Relaxed structures from a DFT study of Na on Hf's site in HfO2 (Pca21)

They can include metastable forms and reference structures, such as a clean host or a free molecule. Learned potentials proposed many of the starting structures, and made any amorphous part.

A periodic cell (Hf31NaO64, net moment 1 μB), relaxed in DD-RSH-CAM with forces of up to 0.22 eV/Å left:
96
Lattice="10.4923 0 0 5.2462 -10.0601 0 5.2462 0 -10.1175" pbc="T T T"
Na 10.574 -9.166 -10.086
Hf 13.291 -6.113 -10.089
Hf 10.647 -3.847 -10.112
Hf 15.875 -3.818 -10.087
Hf 13.281 -1.15 -10.095
Hf 18.382 -6.146 -10.004
O 14.551 -9.895 -8.871
O 11.85 -0.185 -8.879
O 19.642 -9.967 -8.766
O 11.843 -5.26 -8.823
O 17.1 -5.192 -8.802
O 14.498 -4.874 -8.831
O 9.214 -4.795 -8.839
O 6.71 -0.217 -8.78
O 16.496 -7.827 -8.379
O 13.793 -7.263 -8.385
O 8.689 -7.226 -8.399
O 11.197 -2.881 -8.327
O 5.942 -2.843 -8.294
O 13.835 -2.254 -8.321
O 8.589 -2.167 -8.291
O 11.175 -7.96 -7.696
Hf 13.01 -8.981 -7.582
Hf 18.219 -8.918 -7.637
Hf 15.534 -6.227 -7.553
Hf 12.925 -3.853 -7.55
Hf 7.667 -3.795 -7.554
Hf 10.332 -1.198 -7.598
Hf 5.075 -1.128 -7.599
Hf 10.238 -6.092 -7.496
O 11.74 -0.189 -6.375
O 14.357 -9.905 -6.338
O 9.103 -9.843 -6.289
O 6.4 -5.201 -6.306
O 11.665 -5.184 -6.26
O 14.284 -4.869 -6.301
O 9.031 -4.847 -6.306
O 6.488 -0.215 -6.28
O 7.153 -7.861 -5.876
O 12.407 -7.87 -5.796
O 14.984 -7.233 -5.817
O 7.157 -2.856 -5.761
O 12.395 -2.842 -5.78
O 4.527 -2.168 -5.801
O 9.792 -2.186 -5.788
O 9.749 -7.145 -5.695
Hf 10.661 -8.872 -5.081
Hf 15.934 -8.901 -5.108
Hf 5.4 -3.822 -5.052
Hf 13.304 -1.181 -5.065
Hf 8.006 -6.239 -5.018
Hf 13.282 -6.187 -4.997
Hf 10.658 -3.82 -4.976
Hf 8.047 -1.173 -5.036
O 11.899 -0.171 -3.87
O 9.272 -9.875 -3.782
O 14.547 -9.859 -3.833
O 6.662 -5.175 -3.786
O 9.279 -4.851 -3.77
O 14.537 -4.817 -3.775
O 6.66 -0.167 -3.792
O 11.928 -5.203 -3.737
O 6.036 -7.852 -3.413
O 11.222 -7.854 -3.277
O 5.966 -2.817 -3.272
O 3.328 -2.185 -3.263
O 8.615 -2.183 -3.291
O 8.568 -7.215 -3.232
O 13.907 -7.215 -3.231
O 11.228 -2.861 -3.202
Hf 7.665 -8.961 -2.573
Hf 5.198 -6.187 -2.606
Hf 12.962 -8.896 -2.537
Hf 10.295 -6.215 -2.525
Hf 12.958 -3.859 -2.466
Hf 7.705 -3.804 -2.511
Hf 5.07 -1.161 -2.521
Hf 10.323 -1.134 -2.49
O 14.204 -10.009 -1.365
O 1.361 -0.319 -1.377
O 6.475 -5.088 -1.29
O 6.392 -0.13 -1.27
O 9.066 -9.826 -1.242
O 11.644 -5.219 -1.218
O 3.838 -5.103 -1.229
O 9.071 -4.806 -1.24
O 6.89 -7.662 -0.862
O 5.479 -7.311 -0.849
O 4.486 -2.224 -0.778
O 12.493 -7.855 -0.733
O 9.687 -7.218 -0.745
O 7.131 -2.805 -0.73
O 9.799 -2.165 -0.714
O 1.948 -2.941 -0.646
Hf 10.643 -8.879 -0.005
Hf 2.746 -1.149 -0.006
